Simulation summary

hollandite TiO₂ in I4/m by r²SCAN+U -> formation enthalpy -3.24 eV/atom; vs experiment: TiO2 (phase not stated): formation enthalpy = -944.7 kJ/mol (298 K)
ThCr₂Si₂ in I4/mmm by DFT (r2SCAN) -> theoretical band-gap energy 0.00 eV
trigonal GeSb₄Te₇ by hybrid DFT (HSE06) -> theoretical direct gap Eg^dir 0.38 eV
Sr₃Ni₄In₄(321) surface in I4̄3m, spin-restricted by DFT (r2SCAN) -> specific surface energy 0.92 J/m²
TiSnO₄ in P4̄2₁m, temperature: 900, bands: hse06, carriers: holes, doping: 19 by strained cells' levels (r²SCAN, without spin-orbit coupling) -> valence-band deformation potential 1.0 eV
FeVSbO6 in P42nm by r²SCAN+rVV10 -> quadrupolar coupling at the ¹²¹Sb nucleus 2.21 mm/s
HfTaN in P3m1, spin-orbit: if heavy by the Boltzmann equation for a metal (r²SCAN, scaled by Ziman's formula, with PBEsol's spin-orbit correction) -> electrical resistivity due to phonon scattering at 77 K in the Ziman approximation, using r2SCAN with any correction for spin-orbit interaction 2.58 uOhm cm
ordered Mg₀.₂₅Hg₀.₅Cd₀.₂₅Te in I4̄2m by hybrid DFT (HSE06) -> theoretical direct gap Eg^dir 1.06 eV, theoretical SOC-corrected band gap 0.77 eV, density 6.23 g/cm3, ΔE vs. competing phases 8 meV atom⁻¹
CaLaCu₄ in Immm by DFT (r2SCAN) -> volume 20.1 Å^3/atom
L21 ScCu₂Ga by DFT (r2SCAN) -> formation enthalpy -0.40 eV/atom
MgGeAs₂ in I4̄2d, bands: hse06, direction: fastest, kelvin: 300, field: 100, length: 50, deformation: 0.5 by ensemble Monte Carlo (on r²SCAN's valleys corrected by HSE06, with an input set by hand) (remark: with an input chosen by hand) -> electron peak velocity v_peak 1.50 10⁷ cm/s, field required for 90% of maximum electron velocity 4.8 kV/cm, electron peak-velocity field 6.6 kV/cm, electron drift velocity reduction from E_peak to 2E_peak 42 %, v_drift (electrons, F = 100 kV/cm) 0.53 10⁷ cm/s, average carrier energy for electrons under a 100 kV/cm applied field 0.441 eV
LaBi₃Te₆ in P2₁/m by perturbation theory (r²SCAN) -> high-frequency dielectric constant ε∞ used in the AMSET calculation 15.3
Ca₅Al₂Sb₆ in Pbam, temperature: 300 by Boltzmann equation in the hybrid HSE06 -> average κL at 300 K (HSE06, BTE) 1.57 W/m·K, smallest eigenvalue of κ_lat (HSE06, phonon BTE, T = 300 K) 1.10 W/m·K, ratio of largest to smallest principal lattice thermal conductivity at 300 K from the phonon Boltzmann equation at the HSE06 level 2.20, phonon ⟨Γ/ω⟩ at 300 K (HSE06, BTE) 1.99 %, relative coherence contribution to the lattice thermal conductivity at 300 K (BTE, HSE06) 10.70 %; vs experiment: thermal conductivity = 1.5 W/(m K) (polycrystal, 305 K, less the electrons' part)
CuMn2(PO4)2 in P-1 by r²SCAN+U -> Λ50 (r2SCAN+U phonon BTE, 300 K) 39.4 nm, four-phonon scattering fraction for heat-carrying modes at 300 K from the Boltzmann transport equation with r2SCAN+U 7.9 %
LaSe₂ in Immm by r²SCAN+rVV10 -> theoretical band-gap energy 1.26 eV; vs experiment: LaSe2 (P21/c): band gap = 1.06 eV (film, optical transmission)
Na₂Er₂B₂SeO₁₀ in P2₁/c by hybrid DFT (HSE06) (remark: 4f levels left out) -> theoretical band-gap energy 4.43 eV
ordered Cd₀.₅Zn₀.₅Se₀.₅S₀.₅ in R3m by Boltzmann equation in r²SCAN+rVV10 -> relative coherence contribution to the lattice thermal conductivity at 300 K (BTE, r2SCAN) 1.69 %, anisotropy factor κ_lat(max)/κ_lat(min) at T = 300 K from the BTE with the r2SCAN meta-GGA 1.09, smallest principal value of the lattice thermal conductivity tensor at 300 K from the Boltzmann transport equation with r²SCAN 5.13 W/m·K, mean phonon Γ/ω at 300 K (r2SCAN BTE) 3.11 %, direction-averaged lattice thermal conductivity κL at 300 K from dispersion-corrected r2SCAN 5.28 W/m·K
CuMg₂AlSe₄ in I4̄2m by r²SCAN+rVV10 -> density 4.00 g/cm3, ΔE vs. competing phases 29 meV atom⁻¹, cohesive energy (E_coh) 3.87 eV/atom
Sc7NCl12 in R-3 by DFT (r2SCAN) -> net spin moment 0.00 μ_B/atom
NaYSe2 in R-3m by hybrid DFT (HSE06) -> theoretical band-gap energy 2.71 eV
Pr₂ThS₅ in Pnma by DFT (r2SCAN) -> bulk modulus K 75 GPa
Th₂N₂Se in P3̄m1 by DFT (r2SCAN) -> bulk modulus K 123 GPa
CrFeCo₄Al₂ in R3̄m by r²SCAN, with a core hole -> site-averaged cobalt 2p3/2 XPS binding energy calculated with a core hole 778.09 eV, largest Co 2p3/2 core-level shift between any two sites 0.02 eV
Cd5SeS4 in R3m by hybrid DFT (HSE06) -> formation enthalpy -0.77 eV/atom
TaCo₄Ga₃(001) surface in I4/mmm by DFT (r2SCAN) -> specific surface energy 2.33 J/m²
Sr₂Mn(CO₃)F₅ in P2₁/c by r²SCAN+U (remark: the magnetic order is undecided) -> net spin moment 0.33 μ_B/atom
Hf₄TaN₄ in I4/m by a learned potential, at 300 K with vibrations, on a structure that the potential relaxed and DFT didn't -> finite-temperature volume V at 300 K (MLIP, vibrations included) 12.55 Å^3/atom
Co₂Mn₃O₈ in Pmn2₁ by PBEsol+DMFT at 600 K with no U on the anions, paramagnetic, at long wavelengths -> long-wavelength index of refraction from dynamical mean-field theory 2.558
Ruddlesden-Popper Ba₂SnO₄ in I4/mmm by r²SCAN0 -> net spin moment 0.00 μ_B/atom
rhombohedral Mn₅Al₈ by r²SCAN+DMFT at 600 K with a fixed double counting -> daylight transmittance of a 10 nm film of the metal from dynamical mean-field theory 18 %, DMFT optical conductivity integrated up to 0.5 eV, normalized to the band-structure value 112 %, DMFT-calculated linear absorption coefficient for 5000 nm light 17.6 per μm, DMFT reflectance at 5000 nm 76 %, DMFT solar absorptance of a flat surface 43.3 %
sarcopside-type Ni₃(PO₄)₂ in P2₁/c by Boltzmann equation in the hybrid HSE06 -> relative coherence contribution to the lattice thermal conductivity at 300 K (BTE, HSE06) 5.00 %, mode-averaged phonon linewidth normalized by frequency at 300 K with the HSE06 hybrid functional 1.7 %
Fe₅Ir₄ in I4/mmm by DFT (r2SCAN) -> 58.4 nm reflectivity calculated with time-dependent DFT 19.0 %, 30.4 nm reflectivity calculated with time-dependent DFT 1.67 %, absorption length at 58.4 nm (TDDFT) 5.7 nm, absorption length at 30.4 nm (TDDFT) 14.1 nm